Computed values

Ca2Pd2Si (Fdd2), Sc substituting for Ca, 1 in 12; SevenNet-0 (machine-learned potential); substitution energy: 0.0 eV
Ag2N2C2SO (Pm); MS0 (remark: doubtful: it includes the strain energy of another functional's geometry); ΔHf: 0.1 eV atom⁻¹
Ca2PbBr6, isolated sheet; HSEsol; ionisation energy: 7.7 eV
rhombohedral KNa2Au3As2 (R-3m), Pb replacing Na (PbNa), substituted fraction x = 1/8; r²SCAN; length of lattice vector a: 5.834 Å; average of the 14 shortest interatomic distances from the doping site: 3.423 Å; ΔV/V (per-atom volumes): 0.263 %
monoclinic Mg2MoWSe8 (P2); r²SCAN; mass density: 5.627 g/cm^3; mean NN distance: 2.457 Å; length of lattice vector a: 5.898 Å; b lattice parameter: 7.620 Å; c lattice constant: 6.305 Å; lattice angle β of the conventional cell: 90.23 °
orthorhombic Au4Zn3In (Pmma), Al replacing In (AlIn), substituted fraction x = 1/4; r²SCAN (remark: doubtful: it includes the strain energy of another functional's geometry); substitution energy: -0.6 eV
monoclinic ScSb3Se4Te2 (Pm); r2SCAN+D3(BJ); ΔHf: -0.6 eV atom⁻¹
stishovite (SiO2) (P42/mnm), (100) surface plane, 8.4 Å thick; non-SCC DFTB (tight binding); surface energy γ: 0.9 J/m^2; vs experimental value: SiO2 (phase not stated): mean surface energy = 0.2577 J/m² (powder, filler surface in air, sum of dispersion and polar components, gravimetric wetting measurement)
orthorhombic NbWPtAl5 (Pmm2); r²SCAN; length of lattice vector a: 3.715 Å; b lattice parameter: 3.777 Å; c lattice constant: 8.703 Å; mass density: 8.249 g/cm^3; mean NN distance: 2.657 Å; mean bond length at the W site for 12-fold coordination: 2.782 Å
MgY2Sc, (110)-oriented film, approx. thickness 7 Å, Cd instead of the outermost Mg; r²SCAN; calculated band gap Eg: 0.0 eV
CaAu2GaAl (I-4m2), (100) surface, 4.1 Å film; GGA-PBEsol; electron work function: 3.9 eV
Ca2Au4AgGa3 (P-4m2), neutral Ca vacancy, 30-atom cell; r²SCAN (remark: doubtful); density of states N(E) averaged over approximately EF ± 0.4 eV: 0.374 states/eV per atom
tetragonal CrRhPtPd (P4mm); GGA-PBEsol; length of lattice vector a: 2.681 Å; c lattice constant: 7.606 Å
brownmillerite Ba2In2O5, Tl replacing In (TlIn) (4-fold site), substituted fraction x = 1/8; HSE (remark: doubtful: it includes the strain energy of another functional's geometry); substitution energy: 2.3 eV
tetragonal ZrCoCu2(100) (I4/mmm), 7.2 Å thick; r²SCAN; density of states N(E) averaged over approximately EF ± 0.2 eV: 0.735 states/eV per atom
trigonal Mo2V2S7Se (P3m1), neutral S vacancy defect (Va_S) (site 6 of 7), 36-atom supercell; r2SCAN+D3(BJ); density of states N(E) averaged over approximately EF ± 0.4 eV: 0.195 states/eV per atom; spin polarization around the Fermi energy: -46.20 %; net spin magnetization integrated over the cell: 5.8 μB; max. atomic spin moment ms: 0.959 μB
Ta3WC3 (R3m); r²SCAN; density of states N(E) averaged over approximately EF ± 0.2 eV: 0.448 states/eV per atom
hexagonal Hf2Zr7 (P-62m), Nb replacing Hf (NbHf), substituted fraction x = 1/6; r²SCAN; length of lattice vector a: 8.728 Å; c lattice constant: 3.131 Å; average of the 11 shortest interatomic distances from the doping site: 3.129 Å; ΔV/V (per-atom volumes): -0.702 %
orthorhombic PbO2 (Pnnm); HSE (remark: doubtful: the gap is so narrow that the bands may be crossed or inverted); calculated minimum direct band gap: 0.293 eV
cubic LaIrGe (P213); HSEsol+SOC; density of states N(E) averaged over approximately EF ± 0.4 eV: 0.280 states/eV per atom
V8Pt (I4/mmm); GGA-PBEsol; cell volume per atom: 13 A^3/atom
tetragonal TiTa2NbC4(110) (P4/mmm), 11.0 Å thick; mTASK; electron work function: 2.7 eV
hexagonal Ga2SeS (P-6m2), Ge replacing Ga (GeGa) (site 2 of 4), substituted fraction x = 1/24; BEEF-vdW (remark: doubtful); net spin magnetization integrated over the cell: 0.250 μB; max. atomic spin moment ms: 0.047 μB
tetragonal Y2NiAl8 (P4/mmm); r²SCAN; length of lattice vector a: 4.220 Å; c lattice constant: 11.03 Å
NaGeP (P63mc), (11-20) surface, 10.9 Å film; r²SCAN; surface energy γ: 0.8 J/m^2
hexagonal Pt (P63/mmc); PET-MAD-S 1.6 (machine-learned potential); cell volume per atom: 15 A^3/atom; vs experimental value: Pt (Fm-3m): volume = 15.08 Å³/atom (diffraction)
trigonal FeCoAl (P3m1), neutral Fe-on-Co antisite (FeCo) (14-fold site), 36 atoms per supercell, pure elements as reference; HSE (remark: doubtful: it includes the strain energy of another functional's geometry); energy of formation: 0.2 eV
monoclinic Fe3RhSb8 (P2/m); GGA-PBEsol; length of lattice vector a: 5.781 Å; b lattice parameter: 3.183 Å; c lattice constant: 12.95 Å
trigonal IrSF (P3m1); rVV10; bulk elastic modulus: 62 GPa
TiV2NbO8 (Cmm2); r²SCAN; density of states N(E) averaged over approximately EF ± 0.4 eV: 0.273 states/eV per atom; spin polarization around the Fermi energy: 99.77 %; max. atomic spin moment ms: 1.242 μB
rhombohedral Ba2LuBiO6 (R-3), Sn replacing Bi (SnBi), substituted fraction x = 1/4; mTASK; net spin magnetization integrated over the cell: 1 μB; max. atomic spin moment ms: 0.116 μB
Cs2NaLiTeSe (I212121); GGA-PBEsol; reciprocal of the direction-averaged inverse hole effective mass: 0.888 m0; Hill-averaged shear modulus GH: 8.88 GPa; polycrystalline Young's modulus (Hill): 22.85 GPa; ω_max(Γ) of the simulation cell: 272.2 cm^-1; formation energy referenced to the P-4m2 phases of Cs2NaLiTe2 and Cs2NaLiSe2: 10.45 meV/atom; Poisson's ratio from the Hill-averaged bulk and shear moduli: 0.286